PET-MAD-S 1.6 (machine-learned potential) run on strontium silver lead sulfide (SrAg2PbS4) (space group I-42m), ε_[100] = +0.75%, uniaxial (remark: without LO-TO splitting) finished: highest zone-center phonon = 313 cm-1
hybrid DFT (HSE06) run on strontium magnesium hydride (SrMg2H6) (space group P-31m), (11-20)-plane biaxial strain: -0.75% (remark: without LO-TO splitting) finished: highest zone-center phonon = 1354 cm-1
DFT (LDA) run on SiH3I (space group Pmn21), at 3 GPa (remark: without LO-TO splitting) finished: highest zone-center phonon = 2150 cm-1
hybrid DFT (HSE06) run on yttrium indium sulfide (YInS2) (space group R-3m) (remark: without LO-TO splitting) finished: highest zone-center phonon = 267 cm-1
DFT (LDA) run on Ti2SiC (space group P4/mmm), ε_[100] = -1%, uniaxial (remark: without LO-TO splitting) finished: highest zone-center phonon = 569 cm-1
r²SCAN+D3(BJ)-ATM run on Na2YBiO4 (space group P2/m), at 5 GPa (remark: without LO-TO splitting) finished: highest zone-center phonon = 504 cm-1
hybrid DFT (HSE06) run on vanadium titanium carbide (VTi3C4) (space group I4/mmm) (remark: without LO-TO splitting) finished: highest zone-center phonon = 711 cm-1
DFT (r2SCAN) run on CsRbLa2O4 (space group P-6m2), -1.5% biaxial strain in the (0001) plane (remark: without LO-TO splitting) finished: highest zone-center phonon = 448 cm-1
DFT (r2SCAN) run on Mg2SiO4 (dimagnesium silicate) (space group P-3m1), (0001)-plane biaxial strain: +1.5% (remark: without LO-TO splitting) finished: highest zone-center phonon = 981 cm-1 [observed: unstrained Mg2SiO4 (Fd-3m): highest zone-centre phonon 834 cm⁻¹ (Raman)]
DFT-PBEsol run on CoSn2 (cobalt distannide) (space group Fm-3m), (001)-plane biaxial strain: +0.5% (remark: without LO-TO splitting) finished: highest zone-center phonon = 181 cm-1
PET-OMat-S (machine-learned potential) run on intermetallic Zr5Co (space group P4/mmm) (remark: without LO-TO splitting) finished: highest zone-center phonon = 190 cm-1
DFT-PBEsol run on BaLa2Zn3 (space group P4/mmm) (remark: without LO-TO splitting) finished: highest zone-center phonon = 122 cm-1
MACE-MPA-0 (machine-learned potential) run on In3Ga2P3Bi2 (space group R3m), fixed In3Ga2P3Sb2 cell (remark: without LO-TO splitting) finished: highest zone-center phonon = 345 cm-1
DFT (r2SCAN) run on Ta2O5 (space group Pmmn), -1% biaxial strain in the (001) plane (remark: without LO-TO splitting) finished: highest zone-center phonon = 1037 cm-1
PET-MAD-S 1.6 (machine-learned potential) run on Hf5C2Ge2Sn (space group R3m) (remark: without LO-TO splitting) finished: highest zone-center phonon = 697 cm-1
rVV10 run on Tl3Ga3SeS2Te3 (space group P1), pressurized to 3 GPa (remark: without LO-TO splitting) finished: highest zone-center phonon = 300 cm-1